DFT results

r2SCAN+rVV10 gives delafossite CuGaO2 (R-3m) (remark: without LO-TO splitting) a highest zone-center phonon of 733 cm-1. Experiment gives CuGaO2 (R-3m) a highest zone-centre phonon of 729 cm⁻¹ (rhombohedral delafossite, Raman spectroscopy).

AM05 gives Ge3Nb5 (I4/mcm, no. 140) a formation energy of -0.56 eV/atom.

PBE+U predicts that CrAs (Pnma) has a bulk modulus of 84 GPa.

HSE06+D3 gives As2O5 (P212121) a theoretical band gap of 4.03 eV.

revPBE+D3 gives Bi2O5Sr2 (Pnma, no. 62) a volume of 18.9 Å³/atom.

optB88-vdW gives δ3-MoN an isotropic shear modulus of 205 GPa, an isotropic Young's modulus of 512 GPa, an isotropic Poisson's ratio of 0.246, an elastic constant C11 of 531 GPa, an elastic constant C12 of 197 GPa and an elastic constant C13 of 221 GPa. As measured, it has a shear modulus of 190 GPa (ultrasonic sound velocities).

HSE06+D3 gives Ni3S2 (R32) (remark: D3 may have made this false) a lattice constant a of 5.602 Å and a lattice constant c of 6.922 Å. When it is measured, a = 5.746, c = 7.134 Å (heazelwoodite, rhombohedral).

HSEsol gives I3KO13V2 (Ima2, no. 46) a volume of 14.5 Å³/atom. Experimentally, it has a volume of 15.30 Å³/atom (293 K, diffraction).

revPBE predicts that α-Si2W has a lattice constant a of 3.239 Å and a lattice constant c of 7.889 Å. Measurements on it find a = 3.21, c = 7.88 Å (tetragonal).

LDA gives Ta4AlC3 (P63/mmc) (remark: the same as without the splitting, since it is a metal in LDA) a highest phonon at Γ with LO-TO splitting of 703 cm⁻¹.

r2SCAN predicts that C14 Fe2Sc (P63/mmc, no. 194) has a formation energy of -0.14 eV/atom.

PBE0 predicts that ClInS4Sb2 (C2/m, no. 12) has a theoretical least direct gap of 2.92 eV. In the lab, it shows a band gap of 1.8 eV (UV-vis diffuse reflectance).

r2SCAN predicts that BSb (F-43m, no. 216) has a volume of 18.1 Å³/atom.

r2SCAN predicts that HfRh (Pm-3m) has a formation energy of -0.90 eV/atom. As measured, it has a formation enthalpy of -191.6 kJ/mol, or -0.9929 eV/atom (experimental value quoted from Topor and Kleppa).

MS2 gives GeIn2Na2Se6 (Cc, no. 9) a volume of 29.1 Å³/atom. In the lab, it shows a volume of 28.33 Å³/atom (293 K, diffraction).

r2SCAN+rVV10 gives BiITe (P3m1, no. 156) a lattice constant a of 4.357 Å and a lattice constant c of 7.012 Å. In the lab, it shows a = 4.31, c = 6.83 Å (CdI2 type (C6)).

r2SCAN with spin-orbit coupling, by independent particles and with the shift to HSE06's gap gives BeTe (F-43m, no. 216) (using the r²SCAN-relaxed structure) an electronic permittivity of 6.70. Experiment gives it an electronic permittivity of 7 (zinc blende, 298 K, infrared reflection).

HSE06 predicts that NaI (Fm-3m) has a bulk modulus of 16 GPa. Measurements on NaI (Fm-3m) find a bulk modulus of 15 GPa (cubic, polycrystal, 293 K).

LAK predicts that Rb3Sb2Br9 (P-3m1) has a lattice constant a of 7.833 Å and a lattice constant c of 9.770 Å. Experimentally, it has a = 7.939, c = 9.718 Å (diffraction).

B3LYP predicts that Cl5Ta (C2/m, no. 12) (remark: it relaxed far from the starting structure) has a lattice constant a of 29.417 Å, a lattice constant b of 26.179 Å, a lattice constant c of 9.682 Å and a cell angle β of 90.42 degrees.

CAM-B3LYP predicts that Tl2Hg3Te4 (C2/c) (on the r2SCAN+rVV10 structure) has a theoretical band gap of 3.61 eV. Measurements on it find an optical gap of 0.9 eV (at an unstated temperature).

r2SCAN+rVV10 gives strontianite (CO3Sr) (Pnma, no. 62) an isotropic shear modulus of 34.4 GPa, an isotropic Young's modulus of 88.4 GPa, an isotropic Poisson's ratio of 0.286, an elastic constant C11 of 79.2 GPa, an elastic constant C12 of 36.9 GPa and an elastic constant C13 of 49.0 GPa. In the lab, it shows a shear modulus of 32 GPa (strontianite (aragonite type), single crystal, 298 K, from single-crystal stiffnesses, Brillouin spectroscopy).

BLYP predicts that K4Nb6O17 (Pna21) (remark: the highest of several in any direction) has a LO phonon at Γ of 884 cm⁻¹.

r2SCANh predicts that half-Heusler NiSnTi has a lattice constant a of 5.885 Å. In experiments on NiSnTi (F-43m), a = 5.935 Å (X-ray powder diffraction).

HSEsol gives monazite-type O4SeSr a volume of 14.2 Å³/atom. Measurements on it find a volume of 14.52 Å³/atom (diffraction).

vdW-DF-cx predicts that spinel Ga2O4Zn has an elastic constant C33 of 249 GPa, an elastic constant C44 of 109 GPa and an elastic constant C66 of 109 GPa.

rVV10 predicts that CdCs2Se8Sn3 (P212121, no. 19) has a volume of 34.1 Å³/atom. In experiments on it, the volume is 33.44 Å³/atom (293 K, diffraction).

PBE gives zincblende HgTe an elastic constant C33 of 44.0 GPa, an elastic constant C44 of 19.3 GPa and an elastic constant C66 of 19.3 GPa. Experimentally, HgTe (F-43m) has a C44 of 22.2 GPa.

r2SCAN+D3 predicts that BaO9Ti4 (Pmmn, no. 59) has a formation energy of -3.39 eV/atom.

r2SCAN+D3 predicts that AuBe5-type Ni5Zr (F-43m, no. 216) has a longitudinal speed of sound of 6.19 km/s, a transverse speed of sound of 3.39 km/s and a Debye temperature of 491 K. In experiments on Ni5Zr (F-43m), the Debye temperature is 485 K (AuBe5 type).

vdW-DF3-opt2 predicts that half-Heusler NiSbTi has a lattice constant a of 5.911 Å. Experiment gives NiSbTi (F-43m) a = 5.878 Å (diffraction).

HSE06 gives C15 LuRh2 a lattice constant a of 7.422 Å. Experiment gives it a = 7.412 Å (C15 Cu2Mg type).